{"compound": "AlSiTe", "space_group": "R-3m", "method": "r2SCAN+rVV10", "heat of formation [eV per atom]": -0.29}
{"compound": "rhombohedral Sc2B2O", "space_group": "R-3m", "system": "(01-18) face", "method": "r2SCAN", "specific surface energy [J m-2]": 2.00}
{"compound": "rhombohedral MgSi2P2Cl2", "space_group": "R-3m", "method": "r2SCAN+rVV10", "rigidity modulus [GPa]": 23, "modulus of elasticity [GPa]": 56}
{"compound": "TiSnF6", "space_group": "Cc", "method": "DD-r2SCANH with spin-orbit coupling", "theoretical bandgap energy [eV]": 6.07}
{"compound": "trigonal CrAgP2S6", "space_group": "P312", "method": "r2SCAN", "mass per unit volume [g/cm^3]": 3.37, "atomization energy per atom [eV per atom]": 3.55}
{"compound": "trigonal NbSr2Li3P4", "space_group": "P-3m1", "system": "temperature: 900, bands: hse06, carriers: holes, doping: 19", "method": "AMSET without the carriers' screening of phonons (r2SCAN's bands fitted to HSE06's, with spin-orbit coupling)", "p-type carrier mobility at 900 K computed with AMSET [cm²/Vs]": 7, "AMSET hole mobility along the second-best axis at 900 K [cm²/Vs]": 7, "ratio of POP to total scattering rate for holes in the pristine crystal at T = 900 K [%]": 97, "1/τ_POP (holes, pure crystal, 900 K) [per ps]": 322.3, "hole mobility at p = 10¹⁹ cm⁻³ and 900 K (AMSET) [cm²/Vs]": 7, "AMSET-predicted p-type electrical conductivity at a carrier density of 10¹⁹ cm⁻³ and T = 900 K [S/cm]": 11}
{"compound": "rhombohedral GaBeBO4", "space_group": "R3", "system": "temperature: 300", "method": "PBEsol", "c-axis lattice thermal conductivity at 300 K (BTE, PBEsol) [W m-1 K-1]": 23.94}
{"compound": "orthorhombic MoYB4", "space_group": "Pbam", "method": "r2SCAN", "magnetic moment [μB per atom]": 0.00}
{"compound": "orthorhombic Mn3Rb2S4", "space_group": "Ibam", "method": "HSE06", "theoretical bandgap energy [eV]": 3.43}
{"compound": "hexagonal VLiS2", "space_group": "P63/mmc", "method": "r2SCAN+rVV10 with independent particles and HSE06's gap, at long wavelengths", "zero-frequency birefringence at the independent-particle level": 0.959, "index of refraction n(λ → ∞) at the independent-particle level": 3.38}
{"compound": "rock-salt SiC", "method": "r2SCAN", "mass per unit volume [g/cm^3]": 4.07, "decomposition energy (negative if stable) [meV per atom]": 836, "atomization energy per atom [eV per atom]": 5.60, "electronic density of states at the Fermi level N(E_F) [per eV per atom]": 0.13, "observed": "SiC (4-layer polytype, P63mc): density = 3.19 g/cm³ (ceramic, sintered, mixed 4H/6H, powder with 0.22 wt% O); SiC (phase not stated): cohesive energy = 6.34 eV per atom"}
{"compound": "tetragonal Bi3Ba4F4", "space_group": "I4/mmm", "method": "r2SCAN+rVV10, from the optical spectrum", "intraband plasma frequency [eV]": 4.88}
{"compound": "cubic NbTiBiSrO6", "space_group": "F-43m", "method": "r2SCAN, for the best-conducting or the mean polarisation", "ħω_p of the lowest plasmon (most conductive polarisation or polarisation average) [eV]": 2.56}
{"compound": "orthorhombic Bi3InKP", "space_group": "Pnma", "method": "r2SCAN", "mass per unit volume [g/cm^3]": 6.59, "atomization energy per atom [eV per atom]": 2.52}
{"compound": "monoclinic Pt2LaSr7", "space_group": "C2", "system": "compare: mixture", "method": "RPBE against the same mixture relaxed again", "energy above the competing-phase mixture (RPBE) [meV per atom]": 26}
{"compound": "orthorhombic BeGeN2", "space_group": "Pna21", "method": "HSE06", "theoretical bandgap energy [eV]": 5.03, "observed": "BeGeN2 (Pmc21): band gap = 4.9 eV (powder, diffuse reflectance)"}